First-principles data

SrCrNiP2 (F222) by r²SCAN -> density of states within about 0.4 eV of the Fermi level 0.607 states/eV per atom
Sc6MoAs2 (P-62m), Ta substituting for Sc (12-fold site), 1 in 18 by r²SCAN -> density of states within about 0.4 eV of the Fermi level 0.672 states/eV per atom
NbW6CN6 (P3m1, No. 156) by PBEsol -> bulk modulus 397 GPa
Ti3Ru3Ir2PtSn3 (Imm2, No. 44) by HSE06 -> computed band gap 0.0 eV
InSbSe3, 2D sheet by HSE06 (remark: doubtful) -> electron affinity 4.5 eV
CuAl2-type Ta2Ni (I4/mcm, No. 140) by HSE06 -> density of states within about 0.4 eV of the Fermi level 0.677 states/eV per atom
intermetallic ZrMnRh2 (Fm-3m, No. 225) by PBEsol -> density of states within about 0.4 eV of the Fermi level 0.475 states/eV per atom, spin polarisation near the Fermi level -23.35 %, largest spin moment on one atom 3.899 μB
HgVO3 (mercury vanadium oxide) (P-1, No. 2), 2D sheet, thickness 1 layer by rVV10 -> electron affinity 5.7 eV
NbNi2Al (P4/mmm), (110) surface, 5.9 Å film by HISS -> computed band gap 0.0 eV [observed: bulk NbNi2Al (Fm-3m): band gap 0 eV (a metal, no gap)]
intermetallic Mg9LaSc2 (C2/m, No. 12), neutral scandium vacancy defect, relative to the pure elements, supercell of 36 atoms by BEEF-vdW (remark: doubtful: it includes the strain energy of another functional's geometry) -> defect formation energy 1.7 eV
intermetallic Pd4Au4Ag (I4/mmm, No. 139), (100) face, slab thickness = 12.7 Å by r²SCAN -> mean distance to the nearest neighbour 2.776 Å, distance between the film's outermost nuclei 11.22 Å, shortest distance between two atoms 2.686 Å
ordered Mg0.6Hg0.4Se (I-4m2, No. 119), phosphorus substituting for selenium (next to 4 Hg), 1/25 substitution by PBEsol (remark: doubtful) -> substitution energy 1.3 eV